Computed values

Task: estimate the r2SCAN result for a 2D sheet of MoSSe.
Answer: mean in-plane Young's modulus of the sheet 88.73 N/m

Task: estimate the PBEsol result for Cs$_3$BrI$_2$ (P4/mmm, tetragonal) (+1% (001) biaxial strain).
Answer: lattice constant a 4.466 Å, lattice constant c 13.23 Å, density 4.608 g/cm³, mean distance to the nearest neighbour 3.831 Å, shortest distance from Br to its first shell of neighbours 3.772 Å and longest distance from Br to its first shell of neighbours 3.772 Å

Task: estimate the PBEsol result for Ni$_7$Si$_4$ (P-6m2, hexagonal) ((0001)-plane biaxial strain: +3%, cell clamped out of plane).
Answer: mean distance to the nearest neighbour 2.327 Å, shortest distance from Ni to its first shell of neighbours 2.273 Å and longest distance from Ni to its first shell of neighbours 2.599 Å

Q: What does PBEsol give for cubic perovskite lead metastannate (Pm-3m, cubic) (at 9 GPa)?
A: The mean electron mass is 0.26 m_e.

Task: estimate the PBE result for KYS$_2$ (R-3m, rhombohedral) (+1.5% (0001) biaxial strain).
Answer: static permittivity 13.0

Task: estimate the GFN1-xTB (tight binding) result for GeSi$_{13}$ (R3m, rhombohedral).
Answer: hole mass (harmonic mean over directions) 0.292 m_e

Task: estimate the r2SCAN result for cubic cobalt(II) oxide (Fm-3m, cubic) (constrained to the FeO lattice).
Answer: computed band gap 0.00 eV

Q: What does PBE give for TiNiAl$_2$ (I4/mmm, tetragonal) (uniaxial [001] strain of +3%) (remark: without LO-TO splitting)?
A: The top optical phonon is 351 cm-1.

Q: What does PBE give for TiNbSi4 (F222)?
A: The density of states within about 0.2 eV of the Fermi level is 0.252 states/eV per atom.

Task: estimate the r2SCAN result for RbK2Fe2O4 (Fdd2).
Answer: largest spin moment on one atom 3.940 μB

Q: What does SevenNet-0 (machine-learned potential) give for YScGa$_6$N$_8$ (C2/m, monoclinic)?
A: The volume is 10.8 Å³/atom.

Task: estimate the PET-OMat-S (machine-learned potential) result for ordered In<sub>0.25</sub>Ga<sub>0.25</sub>Al<sub>0.5</sub>Sb (P-4m2, #115).
Answer: volume 31.7 Å³/atom

Q: What does PBEsol give for a 2D sheet of TaMoS$_4$?
A: The lattice constant a is 3.232 Å, the lattice constant b is 5.607 Å, the mean distance to the nearest neighbour is 2.414 Å and the height between the outermost atoms is 3.113 Å.

Task: estimate the PBE result for Ba$_2$ZrPbO$_6$ (P4/mmm, tetragonal) (remark: without LO-TO splitting).
Answer: top optical phonon 653 cm-1

Q: What does SCAN give for rock-salt yttrium nitride (Fm-3m, cubic) (-0.8% (001) biaxial strain)?
A: The volume is 14.5 Å³/atom.
In experiments on unstrained YN (Fm-3m), the volume is 14.50 Å³/atom (diffraction).

Task: estimate the PBEsol result for SrZnAsF (P4/nmm) (on the lattice of SrZnPF) (remark: doubtful).
Answer: static permittivity 15.8

Q: What does LDA give for 2H-silver gallium oxide (remark: without LO-TO splitting)?
A: The top optical phonon is 712 cm-1.
Experimentally, AgGaO2 (3-layer polytype, R-3m) has a highest zone-centre phonon of 674 cm⁻¹ (powder, Raman).

Q: What does r2SCAN+D3(BJ) give for beta-bismuth monoiodide (+3.6% (100) biaxial strain)?
A: The energy relative to the unstrained cell is 9.727 meV/atom and the mean in-plane stress, positive in tension is 1.001 GPa.

Q: What does LDA give for Sc$_2$GaN$_3$ (Immm, orthorhombic) (remark: doubtful: it includes the strain energy of another functional's geometry)?
A: The energy of formation is -1.58 eV/atom.

Q: What does AM05 give for RuIrCo (P3m1, trigonal) (uniaxial [11-20] strain of +1%)?
A: The density of states within about 0.4 eV of the Fermi level is 1.221 states/eV per atom and the largest spin moment on one atom is 1.330 μB.

Task: estimate the PBE result for MgZnAl$_4$O$_8$ (F-43m, cubic).
Answer: bulk modulus 185 GPa

Q: What does LDA give for Ag3Al5 (P4/mmm) (+3% biaxial strain in the (001) plane, other dimensions held)?
A: The density of states within about 0.2 eV of the Fermi level is 0.347 states/eV per atom.

Task: estimate the PBE result for MgCdCo4O6 (P3m1) (+0.75% biaxial strain in the (0001) plane).
Answer: net moment 1.00 μB/atom

Task: estimate the PBE result for Ni$_2$NBr (P3m1, trigonal).
Answer: energy of formation 0.25 eV/atom

Task: estimate the PBEsol result for ZrTaW$_2$Si$_8$ (C222, orthorhombic).
Answer: lattice constant a 8.410 Å, lattice constant b 8.613 Å, lattice constant c 4.737 Å, density 8.368 g/cm³, mean distance to the nearest neighbour 2.527 Å and shortest distance from Ta to its first shell of neighbours 2.565 Å

Q: What does PET-MAD-S 1.6 (machine-learned potential) give for CsW$_2$N$_6$ (Fd-3m, cubic)?
A: The bulk modulus is 96 GPa.

Task: estimate the HSE06@PBE result for a 2D sheet of lead(II) oxide (PbO) (under an in-plane biaxial strain of +1.5%).
Answer: computed band gap 3.53 eV

Task: estimate the GW (G0W0@PBE) result for InGaO3 (R3c).
Answer: computed band gap 3.12 eV
In the lab, InGaO3 (β-Ga2O3 type, C2/m) shows a band gap of 3.3 eV (approximate).

Q: What does PBEsol give for InGaS3 (C2/m) (remark: doubtful: the gap is so narrow that the bands may be inverted)?
A: The mean electron mass is 0.09 m_e.

Task: estimate the PBE result for L11 PtAg.
Answer: volume 16.4 Å³/atom

Task: estimate the MACE-MPA-0 (machine-learned potential) result for MoGeNi (I4mm, tetragonal).
Answer: energy of formation -0.01 eV/atom

Task: estimate the r2SCAN result for NaSr3BiO6 (R-3c) (+2.4% uniaxial strain along [1-100]).
Answer: computed smallest direct gap 2.439 eV